Simulation summary

Compound  Space group  Case  expt.  Functional  Remark  Result
La3WO6(BO3)  P63, No. 173  -  -  r2SCAN meta-GGA  signs depend on the cell's orientation  frequency-doubling coefficient d33 -0.81 pm/V; frequency-doubling coefficient d31 0.49 pm/V
In4SiS4  Cc  -  -  r2SCAN+rVV10 and r2SCAN  -  maximum e_33 over all directions 0.64 C m⁻²; piezoelectric coefficient d_33 maximized over crystal orientation 25.1 pC/N; magnitude of the piezoelectric charge constant under hydrostatic pressure 5.9 pC/N; max. longitudinal piezo voltage constant g 74.8 mV m/N; max. thickness-mode k² 2.5 %; highest transverse thin-film piezoelectric coefficient e_31,f 0.61 C m⁻²
Lu3BiO3  C2/m, No. 12  n-type carriers  -  HSE06 + spin-orbit coupling  -  900 K Seebeck coefficient when doped to 1e+18 carriers per cubic centimeter 314 μV K⁻¹; 900 K Seebeck coefficient when doped to 1e+19 carriers per cubic centimeter 292 μV K⁻¹; 900 K Seebeck coefficient when doped to 1e+20 carriers per cubic centimeter -137 μV K⁻¹; 900 K Seebeck coefficient when doped to 1e+21 carriers per cubic centimeter -160 μV K⁻¹
ZrNCl (zirconium nitride chloride)  R-3m, No. 166  -  -  r2SCAN+rVV10  -  average phonon frequency of the Zr atoms 221 cm-1; average phonon frequency of the N atoms 556 cm-1; average phonon frequency of the Cl atoms 191 cm-1
LiBa4CuO4(CO3)2  I-42m, No. 121  -  -  r2SCAN meta-GGA  -  maximum e_33 over all directions 0.37 C m⁻²; piezoelectric coefficient d_33 maximized over crystal orientation 6.1 pC/N; largest piezoelectric shear constant d 14.2 pC/N; magnitude of the piezoelectric charge constant under hydrostatic pressure 0.0 pC/N; max. longitudinal piezo voltage constant g 37.8 mV m/N; max. thickness-mode k² 0.7 %
Sr2CdZnO2S2  P3m1  -  -  r2SCAN meta-GGA  -  mean force-constant self-term for Sr 114 N/m; mean force-constant self-term for Cd 121 N/m; mean force-constant self-term for Zn 123 N/m; mean force-constant self-term for O 146 N/m; mean force-constant self-term for S 103 N/m
vacancy-ordered double perovskite cesium tin(IV) bromide  Fm-3m, No. 225  -  -  HSE06 hybrid DFT  -  optical permittivity ε_opt 3.32; real part of the refractive index 1.82; linear birefringence 0.000; reflectivity below the band gap 0.085; electronic polarizability α_e 32.6 Å³ per formula unit
CaScMo2O8  I-4, No. 82  -  -  r2SCAN+U and HSE06  -  frequency ω of the strongest infrared-active mode 677 cm-1; infrared intensity I_IR of the strongest IR-active phonon 3629 km/mol; ΣI_IR 12985 km/mol; frequency of the highest polar LO mode 887 cm-1
LaAu2(SO4)4  C2/m, No. 12  600 K  -  r2SCAN meta-GGA  -  κ_L along a in a single 100 nm grain 0.76 W m-1 K-1; lattice contribution to the thermal conductivity along b within one grain of size 100 nm 1.6 W m-1 K-1; grain-interior phonon thermal conductivity parallel to c at 100 nm grain size 0.75 W m-1 K-1
Cr3O4  I41/amd  -  -  r2SCAN+U  -  u_rms,∥c(Cr, 298 K) 0.087 Å; Cr RMS displacement ⊥ c at 298 K 0.060 Å; u_rms,∥c(O, 298 K) 0.073 Å; O RMS displacement ⊥ c at 298 K 0.067 Å
Rb2AgTaS4  Fddd, No. 70  -  volume = 29.64 Å³/atom (diffraction)  r2SCAN+rVV10  -  volume 29.0 Å³/atom
MgHgZn2S4  I-42m, No. 121  -  -  r2SCAN meta-GGA  -  ordinary refractive index 2.343; refractive index for light polarized along the c axis 2.361
SrPd2P2  I4/mmm, No. 139  -  Debye temperature = 302 K (single crystal, calorimetric, relaxation calorimetry)  r2SCAN meta-GGA  -  phonon cutoff frequency 386 cm-1; centroid of the phonon DOS 163 cm-1; Debye temperature from the first moment of the phonon density of states 312 K; largest phonon DOS gap 65 cm-1; phonon zero-point energy E_ZP 30.3 meV per atom; specific heat capacity at constant volume c_V (T = 298 K) 0.323 J/(g K)
LiBeP  P4/nmm, No. 129  600 K  -  r2SCAN meta-GGA  -  50% thermal conductivity accumulation frequency 143 cm-1; 90% thermal conductivity accumulation frequency 304 cm-1
Rb2LiAsO4  Cmc21  holes  -  r2SCAN + spin-orbit coupling  The holes are so heavy that they may hop rather than move in bands, which the calculation assumes  900 K Seebeck coefficient when doped to 1e+18 carriers per cubic centimeter 836 μV K⁻¹; 900 K Seebeck coefficient when doped to 1e+19 carriers per cubic centimeter 638 μV K⁻¹; 900 K Seebeck coefficient when doped to 1e+20 carriers per cubic centimeter 440 μV K⁻¹; 900 K Seebeck coefficient when doped to 1e+21 carriers per cubic centimeter 241 μV K⁻¹
C40 chromium disilicide  -  300 K  thermal conductivity = 10.5 W/(m K) (single crystal, in the basal plane, 300 K, less the electrons' part), thermal conductivity = 14.5 W/(m K) (single crystal, along c, 300 K, less the electrons' part)  r2SCAN meta-GGA  -  phonon thermal conductivity along the a axis 25 W m-1 K-1; κ_lat (b axis) 25 W m-1 K-1; lattice thermal conductivity κ_l in the c direction 34 W m-1 K-1
LiInF4  Pbcn, No. 60  -  -  r2SCAN meta-GGA  -  frequency of the highest polar LO mode 593 cm-1
L21 Ru2CrGe  -  600 K  -  r2SCAN meta-GGA  -  50% quantile of the κ_L-weighted phonon frequency distribution for a 100 nm grain size 158 cm-1; 90% quantile of the κ_L-weighted phonon frequency distribution for a 100 nm grain size 219 cm-1
CuGaI4  I-4, No. 82  -  -  r2SCAN+rVV10  -  ΔH_f -0.45 eV per atom
MgP2  P43212, No. 96  300 K  -  r2SCAN meta-GGA  -  median free path of the heat carriers 130 nm; median heat-carrier speed 3.1 km s⁻¹; thermal-conductivity-weighted median phonon lifetime 36 ps
AgZn2BO4  I-42m  -  -  r2SCAN + spin-orbit coupling  The undoped crystal's own electrons and holes change the coefficient by 10 μV/K or more up to 10¹⁹ per cm³ at 900 K, and the second set's often at heavier doping and lower temperature too. Those values hang on the gap, and on giving electrons and holes the same relaxation time. r2SCAN usually makes a gap too narrow. HSE06 gives these bands a gap of 2.09 eV  carrier concentration n = p in the undoped material at 600 K 1.3e+16 per cm³; carrier concentration n = p in the undoped material at 900 K 4.7e+17 per cm³
half-Heusler ZrPtSn  -  -  -  r2SCAN meta-GGA  -  frequency ω of the strongest infrared-active mode 191 cm-1; infrared intensity I_IR of the strongest IR-active phonon 257 km/mol; ΣI_IR 498 km/mol; frequency of the highest polar LO mode 206 cm-1
AgCuCdSiTe4  I-4  electrons  -  HSE06 + spin-orbit coupling  -  600 K Seebeck coefficient when doped to 1e+18 carriers per cubic centimeter -411 μV K⁻¹; 600 K Seebeck coefficient when doped to 1e+19 carriers per cubic centimeter -241 μV K⁻¹; 600 K Seebeck coefficient when doped to 1e+20 carriers per cubic centimeter -117 μV K⁻¹
CaIrIn4  Pmma, No. 51  hole carriers  -  r2SCAN + spin-orbit coupling  The undoped crystal's own electrons and holes change the coefficient by 10 μV/K or more up to 10²¹ per cm³ at 300 K, up to 10²¹ at 600 K and up to 10²¹ at 900 K, and the second set's often at heavier doping and lower temperature too. Those values, of which some even have their sign reversed, hang on the overlap, and on giving electrons and holes the same relaxation time. HSE06 gives these bands no gap  900 K Seebeck coefficient when doped to 1e+18 carriers per cubic centimeter 3 μV K⁻¹; 900 K Seebeck coefficient when doped to 1e+19 carriers per cubic centimeter 3 μV K⁻¹; 900 K Seebeck coefficient when doped to 1e+20 carriers per cubic centimeter 2 μV K⁻¹; 900 K Seebeck coefficient when doped to 1e+21 carriers per cubic centimeter -1 μV K⁻¹